First-principles data

Q: What does PBEsol give for Mg3ZnO4 (I4/mmm) (+2.4% biaxial strain in the (001) plane)?
A: The polycrystalline shear modulus in the Voigt-Reuss-Hill approximation is 98.58 GPa, the modulus of elasticity (Hill average) is 240.8 GPa, the elastic stiffness coefficient c11 is 211.7 GPa, the elastic stiffness coefficient c12 is 84.29 GPa and the elastic stiffness coefficient c13 is 106.0 GPa.

Q: What does PBE give for LiInSe2 (R-3m)?
A: The polycrystalline shear modulus in the Voigt-Reuss-Hill approximation is 28.97 GPa, the modulus of elasticity (Hill average) is 70.45 GPa, the elastic stiffness coefficient c11 is 96.19 GPa, the elastic stiffness coefficient c12 is 25.22 GPa and the elastic stiffness coefficient c13 is 19.00 GPa.

Q: What does PBEsol give for ilmenite-type magnesium metagermanate (R-3, No. 148)?
A: The polycrystalline shear modulus in the Voigt-Reuss-Hill approximation is 99.77 GPa, the modulus of elasticity (Hill average) is 252.2 GPa, the elastic stiffness coefficient c11 is 357.0 GPa, the elastic stiffness coefficient c12 is 138.1 GPa, the elastic stiffness coefficient c13 is 84.37 GPa and the elastic stiffness coefficient c33 is 291.8 GPa.

Task: estimate the LDA result for CsCl-type caesium iodide.
Answer: polycrystalline shear modulus in the Voigt-Reuss-Hill approximation 10.04 GPa, modulus of elasticity (Hill average) 25.14 GPa, elastic stiffness coefficient c11 29.47 GPa, elastic stiffness coefficient c12 10.64 GPa and elastic stiffness coefficient c44 10.47 GPa
In experiments on it, the shear modulus is 7.1 GPa (cubic, 293 K, polycrystalline average calculated from single-crystal elastic data), the Young's modulus is 18 GPa, the C11 is 24.5 GPa (CsCl type, single crystal, 298 K), the C12 is 6.61 GPa (CsCl type, single crystal, 298 K, adiabatic) and the C44 is 6.2 GPa (single crystal, 298 K, adiabatic).

Task: estimate the PET-OMAD-S (machine-learned potential) result for AlB2-type MgB2 (P6/mmm).
Answer: polycrystalline shear modulus in the Voigt-Reuss-Hill approximation 121.8 GPa, modulus of elasticity (Hill average) 288.7 GPa, elastic stiffness coefficient c11 442.8 GPa, elastic stiffness coefficient c12 77.43 GPa, elastic stiffness coefficient c13 16.32 GPa and elastic stiffness coefficient c33 305.4 GPa
Experimentally, MgB2 (P6/mmm) has a shear modulus of 115.6 GPa (polycrystal, 295 K, resonant ultrasound spectroscopy) and a Young's modulus of 273.5 GPa (ceramic, resonant ultrasound spectroscopy).

Q: What does PET-OMAD-S (machine-learned potential) give for rocksalt lithium hydride?
A: The polycrystalline shear modulus in the Voigt-Reuss-Hill approximation is 37.60 GPa, the modulus of elasticity (Hill average) is 84.46 GPa, the elastic stiffness coefficient c11 is 87.03 GPa, the elastic stiffness coefficient c12 is 12.50 GPa, the elastic stiffness coefficient c44 is 37.83 GPa and the Poisson's ratio (Voigt–Reuss–Hill average) is 0.123.
In experiments on it, the shear modulus is 36.5 GPa (polycrystal, 298 K, 7Li isotope, Voigt average of single-crystal constants, ultrasound), the Young's modulus is 76 GPa (polycrystal, 298 K, 7Li isotope, ultrasound), the C11 is 67.5 GPa (NaCl type, single crystal, 298 K, 7Li isotope, ultrasonic), the C12 is 15 GPa (single crystal, 298 K, natural Li isotopes, adiabatic), the C44 is 46.2 GPa (NaCl type, single crystal, 298 K, 7Li isotope, ultrasonic) and the Poisson's ratio is 0.106 (isotropic average of measured elastic constants).

Task: estimate the PBEsol result for A15 trimolybdenum silicide.
Answer: polycrystalline shear modulus in the Voigt-Reuss-Hill approximation 142.1 GPa, modulus of elasticity (Hill average) 362.6 GPa, elastic stiffness coefficient c11 507.1 GPa, elastic stiffness coefficient c12 151.6 GPa, elastic stiffness coefficient c44 122.2 GPa and Poisson's ratio (Voigt–Reuss–Hill average) 0.276
Measurements on it find a Young's modulus of 295 GPa (A15), a C11 of 505 GPa (single crystal, nanoindentation) and a C44 of 130 GPa (single crystal, nanoindentation).

Task: estimate the PET-OMAD-S (machine-learned potential) result for AlB2-type ZrB2 (P6/mmm).
Answer: polycrystalline shear modulus in the Voigt-Reuss-Hill approximation 201.2 GPa, modulus of elasticity (Hill average) 463.1 GPa, elastic stiffness coefficient c11 512.5 GPa, elastic stiffness coefficient c12 48.81 GPa, elastic stiffness coefficient c13 129.3 GPa and elastic stiffness coefficient c33 356.6 GPa
Experimentally, it has a shear modulus of 220 GPa (ceramic), a Young's modulus of 503 GPa (297 K), a C11 of 568 GPa (hexagonal), a C12 of 56.9 GPa (single crystal, 300 K), a C13 of 120.5 GPa (single crystal, 300 K) and a C33 of 436 GPa (hexagonal).

Task: estimate the PBEsol result for wurtzite HgS (P63mc).
Answer: polycrystalline shear modulus in the Voigt-Reuss-Hill approximation 15.77 GPa, modulus of elasticity (Hill average) 43.47 GPa, ΔE relative to the ZB phase 2.75 meV per atom, Poisson's ratio (Voigt–Reuss–Hill average) 0.379, longitudinal wave velocity of the polycrystalline aggregate 3.266 km s⁻¹ and S-wave velocity of the polycrystalline material 1.444 km s⁻¹
In the lab, HgS (cinnabar, P3121) shows a longitudinal speed of sound of 2.4 km/s and a transverse speed of sound of 1.27 km/s.

Task: estimate the PBEsol result for CuAu-I ordered In0.5Ga0.5As (P-4m2, No. 115).
Answer: polycrystalline shear modulus in the Voigt-Reuss-Hill approximation 32.38 GPa, modulus of elasticity (Hill average) 82.59 GPa, elastic stiffness coefficient c11 109.2 GPa, elastic stiffness coefficient c12 26.69 GPa, elastic stiffness coefficient c13 46.68 GPa and elastic stiffness coefficient c33 92.44 GPa

Task: estimate the PBEsol result for hcp magnesium metal (remark: doubtful).
Answer: polycrystalline shear modulus in the Voigt-Reuss-Hill approximation 21.11 GPa, modulus of elasticity (Hill average) 53.42 GPa, elastic stiffness coefficient c11 65.63 GPa, elastic stiffness coefficient c12 25.50 GPa, elastic stiffness coefficient c33 62.23 GPa and elastic stiffness coefficient c44 22.93 GPa
Experimentally, it has a shear modulus of 17.3 GPa (A3, 298 K), a Young's modulus of 45 GPa (soft), a C11 of 59.5 GPa (hexagonal, single crystal, 298 K), a C12 of 26.12 GPa (hexagonal, single crystal, 298 K), a C33 of 61.5 GPa (hexagonal, single crystal, 298 K, adiabatic) and a C44 of 16.8 GPa (hcp, single crystal, 298 K).

Task: estimate the PBEsol result for indium(III) phosphide (InP) (under biaxial strain of -1% in the (001) plane).
Answer: polycrystalline shear modulus in the Voigt-Reuss-Hill approximation 31.97 GPa, modulus of elasticity (Hill average) 83.13 GPa, strain energy E_s 1.435 meV per atom, average in-plane stress (tensile positive) -0.914 GPa and Poisson's ratio (Voigt–Reuss–Hill average) 0.300
Experiment gives unstrained InP (F-43m) a shear modulus of 34.3 GPa (isotropic average of measured elastic constants), a Young's modulus of 86 GPa and a Poisson's ratio of 0.292 (isotropic average of measured elastic constants).

Task: estimate the PET-OMat-S (machine-learned potential) result for TiPtCoAl (P4mm).
Answer: polycrystalline shear modulus in the Voigt-Reuss-Hill approximation 47.57 GPa, modulus of elasticity (Hill average) 128.9 GPa, elastic stiffness coefficient c11 176.0 GPa, elastic stiffness coefficient c12 125.2 GPa, elastic stiffness coefficient c13 139.1 GPa and elastic stiffness coefficient c33 180.3 GPa

Q: What does PBEsol give for cubic cadmium(II) fluoride (using the HgF2 cell parameters)?
A: The polycrystalline shear modulus in the Voigt-Reuss-Hill approximation is 19.91 GPa, the modulus of elasticity (Hill average) is 54.59 GPa, the elastic stiffness coefficient c11 is 138.9 GPa, the elastic stiffness coefficient c12 is 36.14 GPa and the elastic stiffness coefficient c44 is 9.22 GPa.
Measurements on unstrained CdF2 (Fm-3m) find a shear modulus of 33 GPa and a C12 of 66.7 GPa. Measurements on unstrained CdF2 (cubic, Fm-3m) find a C11 of 184 GPa. Measurements on unstrained CdF2 (fluorite, Fm-3m) find a C44 of 21.7 GPa (single crystal, 300 K, ultrasonic).

Task: estimate the PET-OMAD-S (machine-learned potential) result for KH (Fm-3m).
Answer: polycrystalline shear modulus in the Voigt-Reuss-Hill approximation 10.78 GPa, modulus of elasticity (Hill average) 25.77 GPa, elastic stiffness coefficient c11 30.99 GPa, elastic stiffness coefficient c12 5.64 GPa, elastic stiffness coefficient c44 9.67 GPa and max. Γ phonon freq. (computed cell) 756.4 cm⁻¹

Q: What does MACE-MPA-0 (machine-learned potential) give for WVC2 (P-3m1, No. 164)?
A: The polycrystalline shear modulus in the Voigt-Reuss-Hill approximation is 212.3 GPa, the modulus of elasticity (Hill average) is 547.1 GPa, the elastic stiffness coefficient c11 is 694.8 GPa, the elastic stiffness coefficient c12 is 303.8 GPa, the elastic stiffness coefficient c13 is 272.8 GPa and the elastic stiffness coefficient c33 is 792.6 GPa.